Computed values

MgRh2P (space group #63) by r2SCAN, Reuss's bound at 300 K => r2SCAN-calculated K_Reuss at 300 K 124.7 GPa
Mg3Ga2Se6 (space group R3) by r2SCAN+rVV10 => κ_L along a at 300 K (BTE, r2SCAN) 4.14 W/(m K), lattice contribution to the thermal conductivity along b at 300 K (Boltzmann transport, r2SCAN meta-GGA) 4.14 W/(m K), c-axis κ_lat at 300 K from first-principles Boltzmann transport (r²SCAN) 4.47 W/(m K), phonon mean free path at 50% cumulative lattice thermal conductivity at 300 K (BTE, r2SCAN) 81.6 nm, Tr(κ_L)/3 of the isotopically pure material at 300 K (BTE, r2SCAN functional) 4.32 W/(m K), four-phonon contribution to the total scattering rate of heat-carrying phonons at 300 K (BTE, r2SCAN) 8.0 %
Sc4S3 (space group #166) by r2SCAN => phonon-limited resistivity along the most conductive direction at 300 K 82.46 micro-ohm cm
Pd2SbPo (space group #187) by r2SCAN+rVV10 => incompressibility 110 GPa
Zn3Al2Te6 (space group R3) by HSE06 => min[E_CB2(k) − E_CB1(k)] for k near the CBM (HSE06, up to 5 eV) 0.07 eV, larger of the electron and hole density-of-states effective masses (HSE06) 1.05 m_0
Ag2HgSnTe4 (space group I-4) by r2SCAN+rVV10 => ρ_calc 6.51 g/cm^3, E_hull (compound itself excluded from the hull) 16 meV atom⁻¹, atomization energy per atom 2.71 eV/atom
YAu8Al4 (space group #139) by r2SCAN, from the Fermi surface => direction-averaged plasma frequency 5.09 eV
CsSmCdS3 (space group #63) by r2SCAN (remark: 4f moments left out) => magnetic moment 0.00 Bohr magnetons per atom
ScSeS (space group P-1) by r2SCAN+rVV10 => ρ_calc 4.09 g/cm^3, E_hull (compound itself excluded from the hull) 54 meV atom⁻¹, atomization energy per atom 5.06 eV/atom
CaPd3Si2 (space group #12) by isotropic Eliashberg theory in r2SCAN => T_c obtained from the isotropic Eliashberg equations with the r²SCAN functional 0.0 K
MgMoN2 (space group P63/mmc) by HSEsol => atomic volume 9.3 Å3/atom [experimental value: volume 9.68 Å³/atom (298 K, diffraction)]
Mo2TcSe3I (space group #2) by r2SCAN+rVV10 => lattice contribution to the thermal conductivity at 300 K, maximized over direction (Boltzmann equation, r2SCAN functional) 7.45 W/(m K)
PrPd2Ga3 (space group P6/mmm) by r2SCAN, with independent particles => film k at 365 nm 2.31, n_film(365 nm) 2.28
MgMnTe2 (space group #115) by r2SCANh => enthalpy of formation -0.92 eV/atom
cubic perovskite barium metatitanate by r2SCAN0 => atomic volume 12.5 Å3/atom [experimental value: volume 12.86 Å³/atom (diffraction)]
LaGaOS2 (space group #57) by r2SCAN with independent particles and HSE06's gap, at long wavelengths => long-wavelength birefringence in the independent-particle approximation 0.135, static refractive index in the independent-particle approximation 2.43
ScVO3 (space group Ibca) by r2SCAN => enthalpy of formation -3.23 eV/atom
monoclinic Gd2MoO6 by r2SCAN+U, with HSE06's ε∞ => static k value 18.0
Zr3GaC (space group Cmcm), (130) surface by r2SCAN => WF 3.75 eV
Sr7Mo4O19 (space group #12) by HSEsol => magnetic moment 0.00 Bohr magnetons per atom
YAl7N8 (space group #8) by r2SCAN => lattice contribution to the thermal conductivity at 300 K, maximized over direction (Boltzmann equation, r2SCAN functional) 42.92 W/(m K)
wurtzite cadmium monosulfide by HSE06 => calculated band gap 2.18 eV [experimental value: band gap 2.4 eV (295 K)]
Na3MoN3 (space group #9) by MPB, on r2SCAN with the gap of HSE06 => min. wavelength for anomalous dispersion (negative β_2) in a waveguide 838 nm
Zr2TcCo(1 1 0) slab (space group #225) by r2SCAN => surface energy 2.24 J m-2